Al3Ga2P2As3 in R3m, no. 160 / DFT (LDA) / electron effective mass m*: 0.12 mₑ
Pt2S3Se in P3m1, on the lattice of Zr2S3Se / rVV10 / lowest optical-branch frequency at the BZ center (negative for an imaginary mode): 19.49 1/cm
cubic PbCsBr3 in Pm-3m, no. 221, +1.8% [001]/[110] shear strain / DFT-PBE / theoretical band gap: 1.70 eV
Nb3HfO8 in C2/m, no. 12 / LAK (remark: doubtful: it includes the strain energy of another functional's geometry) / formation energy: -3.06 eV atom⁻¹
InAlSbAs in Pmm2 / DFT-PBEsol / lowest optical-branch frequency at the BZ center (negative for an imaginary mode): 53.51 1/cm
GaAl2P3 in Cc, no. 9, under biaxial strain of +1.5% in the (001) plane / r2SCAN+D3(BJ) / strain energy: 5.609 meV/atom / ⟨σ∥⟩ (tension positive): 2.966 GPa
SnOS in P4/nmm / DFT (r2SCAN) / average volume per atom: 16.2 Å^3/atom
Nd2O2Se in P-3m1, no. 164 / DFT (r2SCAN) / net magnetization: 1.20 Bohr magnetons per atom
SnGeSi2O8 in Imm2, no. 44, under biaxial strain of +2.4% in the (100) plane / HSE06@PBE / theoretical band gap: 3.97 eV
TaWCN in P3m1 / DFT-PBEsol / formation energy: -0.51 eV atom⁻¹
SnZrS3Se in P3m1, no. 156 / DFT (LDA) (remark: doubtful: the gap is so narrow that the bands may be inverted) / electron effective mass m*: 0.42 mₑ
Al5CuNi2Ru2 in P2/m, no. 10, -1.2% uniaxial deformation along [001] / PET-OMat-S (machine-learned potential) / average volume per atom: 12.8 Å^3/atom
MoW2O9 in Cmmm, no. 65, ε_biax = +3.6% in the (001) plane, all other strains zero / DFT-PBE / ⟨dNN⟩: 1.944 Å / shortest O nearest-neighbour distance: 1.915 Å / distance from oxygen to the furthest atom in its first coordination sphere: 1.976 Å
TiCo2PbO6 in R3, no. 146 / CHGNet 0.3.0 (machine-learned potential) / elastic stiffness coefficient c11: 151.8 GPa / elastic stiffness coefficient c12: 112.4 GPa / elastic stiffness coefficient c13: 70.73 GPa / elastic stiffness coefficient c33: 122.5 GPa / elastic stiffness coefficient c44: 12.39 GPa
Pb7SSe3Te3 in Cm, no. 8, +4.5% [100]/[010] shear strain / DFT-PBEsol (remark: doubtful: the cell's symmetry or starting geometry may have kept it from a lower structure) / strain energy: 2.866 meV/atom / shearing stress: 0.678 GPa
IrTe2 in Pa-3, no. 205 / PBE+D3(BJ) / a: 6.466 Å / density: 10.99 g/cm^3 / ⟨dNN⟩: 2.666 Å / minimum Ir–neighbor distance d_min: 2.666 Å; vs lab value: a = 6.432 Å (powder); IrTe2 (P-3m1): density = 10.3 g/cm³ (X-ray density)